DFT-PBEsol gives Cd2ZnTe3 (space group Cmc21, orthorhombic) a mean atomic volume of 32.0 Å3/atom.

PBE0 predicts that spinel cadmium indate (space group Fd-3m, cubic) (+0.5% uniaxial strain along [001]) (remark: without LO-TO splitting) has a highest-frequency Γ mode without LO–TO splitting of 611 1/cm.

DFT-PBEsol gives YScInN3 (space group I4mm) (remark: without LO-TO splitting) a highest-frequency Γ mode without LO–TO splitting of 577 1/cm.

revTPSS predicts that HfOsCoGa (space group F-43m, cubic) has a formation energy per atom of -0.44 eV per atom.

PET-MAD-S 1.6 (machine-learned potential) predicts that BAl6Sb3As4 (space group C2/m, monoclinic) has a min. optical phonon freq. at Γ (imag. as negative) of -299.9 1/cm.

DFT-r2SCAN predicts that Ca2Au2Ag2SiGe3 (space group C2, monoclinic) has a D_calc of 7.791 g cm⁻³, an average distance from each atom to its closest neighbor of 2.622 Å, a lattice parameter along the a axis of 6.132 Å, a length of lattice vector b of 10.58 Å, a length of lattice vector c of 6.149 Å and a lattice angle β of the conventional cell of 90.01 deg.

DFT-PBEsol gives TiSn2C3 (space group P63mc, hexagonal) a bulk elastic modulus of 145 GPa.

DFT-r2SCAN predicts that Cd2Zn3SeTe4 (space group R3m, rhombohedral) (remark: without LO-TO splitting) has a highest-frequency Γ mode without LO–TO splitting of 197 1/cm.

DFT-PBEsol predicts that Hf2WN (space group Immm, orthorhombic) (remark: without LO-TO splitting) has a highest-frequency Γ mode without LO–TO splitting of 740 1/cm.

TM predicts that Se2F (space group C2/m, monoclinic) has a computed band gap Eg of 0.00 eV.

DFT-PBEsol predicts that SnPbSeTe (space group Pmm2, orthorhombic) has a D_calc of 7.227 g cm⁻³, an average distance from each atom to its closest neighbor of 2.990 Å, a lattice parameter along the a axis of 4.374 Å, a length of lattice vector b of 6.204 Å, a length of lattice vector c of 4.508 Å and a mean first-shell distance ⟨R⟩ for the Pb site of 3.105 Å.

HSE06+D3 gives 3R-molybdenum disulphide (space group R3m, rhombohedral) (+1% uniaxial strain along [1-100]) a computed band gap Eg of 1.53 eV.

DFT-HSE06 gives WFe3Si2 (space group P4/mmm, tetragonal) (+1.5% uniaxial strain along [100]) a computed band gap Eg of 0.00 eV.

PET-OMat-S (machine-learned potential) gives La4Pt2Cu3Ag3 (space group Fmm2, orthorhombic) (remark: doubtful: the cell and its end members may not have kept one structure) a mixing enthalpy with respect to Pmm2 La2PtCu3 and Pmm2 La2PtAg3 of 15.10 meV/atom.

sX-LDA predicts that Al7P4As3 (space group R3m, rhombohedral) has a computed band gap Eg of 1.73 eV.

DFT-r2SCAN gives Sn2Ge5Si (space group P3m1, trigonal) (+3% uniaxial strain along [0001]) (remark: without LO-TO splitting) a highest-frequency Γ mode without LO–TO splitting of 357 1/cm.

DFT-HSE06 predicts that LiCa2AgBr6 (space group R3) (+1.5% uniaxial strain along [1-100]) has a min. optical phonon freq. at Γ (imag. as negative) of 36.52 1/cm.

As measured, unstrained ZnS (zincblende, F-43m) has a band gap of 3.68 eV (300 K). DFT-HSE06 predicts that zinc-blende ZnS (space group F-43m) (+1% biaxial strain in the (111) plane, other dimensions held) has a computed band gap Eg of 3.26 eV.

DFT-r2SCAN gives Y2Pt3PdGa2 (space group P3m1, trigonal) an electrical resistivity at 300 K of 21.9 micro-ohm cm.

Measurements on Zr3GeO8 (I-42m) find a = 5.005, c = 10.452 Å (diffraction). DFT-r2SCAN gives Zr3GeO8 (space group I-42m, tetragonal) a lattice parameter along the a axis of 5.015 Å, a length of lattice vector c of 10.49 Å, a D_calc of 5.968 g cm⁻³, an average distance from each atom to its closest neighbor of 1.944 Å and a mean nearest-neighbour (NN) distance of zirconium for a coordination number of 4 of 2.090 Å.

DFT-PBEsol predicts that Ti3Co2Ga3 (space group P-62m, hexagonal) has a mean atomic volume of 13.9 Å3/atom.

DFT (LDA) gives HfPt5Al (space group P4/mmm) a formation energy per atom of -0.98 eV per atom.

DFT-r2SCAN gives pyrite-type cadmium peroxide a min. optical phonon freq. at Γ (imag. as negative) of 81.16 1/cm.

DFT-r2SCAN gives Li2PtS2 (space group Cmc21, orthorhombic) a directional harmonic mean hole mass ⟨1/mh*⟩⁻¹ of 1.003 m₀.

DFT (LDA) predicts that Y2Sc4In2PN (space group I4/mmm) has an electronic density of states near the Fermi level (within about 0.4 eV) of 0.471 states/eV per atom.

DFT-r2SCAN predicts that CaHgBr2 (space group R-3m, rhombohedral) (remark: doubtful) has an electron effective mass m* of 0.70 m₀.

In the lab, unstrained CdSe (P63mc) shows a volume of 28.05 Å³/atom (diffraction). DFT-PBEsol gives wurtzite cadmium selenide (space group P63mc, hexagonal) (+2% biaxial strain in the (10-10) plane) a mean atomic volume of 28.6 Å3/atom.

MN15-L predicts that WRh (space group Pmma, orthorhombic) (+2.4% biaxial strain in the (010) plane) has an electronic density of states near the Fermi level (within about 0.2 eV) of 0.767 states/eV per atom and a ⟨vF⟩ of 5.224 10⁵ m/s.

In the lab, ZnGeAs2 (I-42d) shows a highest zone-centre phonon of 276 cm⁻¹ (room-temperature micro-Raman). WC gives chalcopyrite zinc germanium arsenide (remark: without LO-TO splitting) a highest-frequency Γ mode without LO–TO splitting of 272 1/cm.

WC predicts that TiIr2Au (space group P4/mmm, tetragonal) has a formation energy per atom of -0.45 eV per atom.

DFT-HSE06 predicts that Pt2AgZn (space group P4/mmm, tetragonal) has a formation energy per atom of -0.39 eV per atom.

GFN1-xTB (tight binding) gives Mo3SSe4Te (space group Cm) (-1.2% biaxial strain in the (100) plane) (remark: doubtful: it relaxed to a cell whose proportions differ from the given one's by over 8%) a ΔE vs. the undeformed cell of 1.957 meV/atom and a mean in-plane stress (negative in compression) of -1.383 GPa.